1. O6SnSr2Zr (I4/m), Sr-site Ba, 1 out of 6: DFT (PBE) calculated widest gap near the Fermi level 3.803 eV, calculated gap between filled and empty levels 3.803 eV
2. spinel ZnGa2O4 (Fd-3m), neutral Ga vacancy, 28-atom cell: HSE06 hybrid DFT calculated widest gap near the Fermi level 2.121 eV, calculated gap between filled and empty levels 0.000 eV, net spin moment of the cell 3 μB, largest spin moment on one atom 0.420 μB
3. Pb4S2Se3Sn (C2/m): HSE06@PBE calculated widest gap near the Fermi level 0.521 eV, calculated gap between filled and empty levels 0.521 eV
4. ordered Mg0.75Zn0.25O (R-3m), neutral missing Mg atom (site 2 of 2), supercell size: 32 atoms: DFT (PBE) calculated widest gap near the Fermi level 3.094 eV, calculated gap between filled and empty levels 0.000 eV
5. N5Sc4Y (R-3m): HSE03 calculated widest gap near the Fermi level 0.641 eV, calculated gap between filled and empty levels 0.641 eV
6. ordered GaP0.75As0.25 (Amm2): PBE+D3(BJ) calculated widest gap near the Fermi level 1.290 eV, calculated gap between filled and empty levels 1.290 eV; vs observed: GaP0.75As0.25 (alloy, F-43m): band gap = 2.12 eV (300 K, indirect, single-crystal epitaxial film, optical measurement)
7. defect chalcopyrite zinc gallium telluride: DFT (PBE) calculated widest gap near the Fermi level 1.010 eV, calculated gap between filled and empty levels 1.010 eV; vs observed: band gap = 1.35 eV (defect chalcopyrite, 298 K, structure assignment uncertain)
8. GaSe (gallium selenide), atomically thin sheet: DFT (PBEsol) calculated widest gap near the Fermi level 2.062 eV, calculated gap between filled and empty levels 2.062 eV
9. tetragonal SrTiO3 (I4/mcm), neutral Ti vacancy, 40-atom cell: HSEsol calculated widest gap near the Fermi level 1.902 eV, calculated gap between filled and empty levels 0.000 eV, largest spin moment on one atom 0.469 μB; vs observed: undoped SrTiO3 (I4/mcm): band gap = 3.2 eV (single crystal, 4.2 K, spectroscopic ellipsometry)
10. Zn2SSe (P-4m2), Ag substituting for Zn (next to 4 S), 1 in 16: DFT-LDA calculated widest gap near the Fermi level 1.334 eV, calculated gap between filled and empty levels 0.000 eV
11. FeAsS (iron arsenic sulfide) (P21/c): DFT-LDA calculated widest gap near the Fermi level 0.777 eV, calculated gap between filled and empty levels 0.777 eV; vs observed: band gap = 0.78 eV
12. WMoSe2Te2 (P3m1): DFT (PBEsol) calculated widest gap near the Fermi level 0.429 eV, calculated gap between filled and empty levels 0.429 eV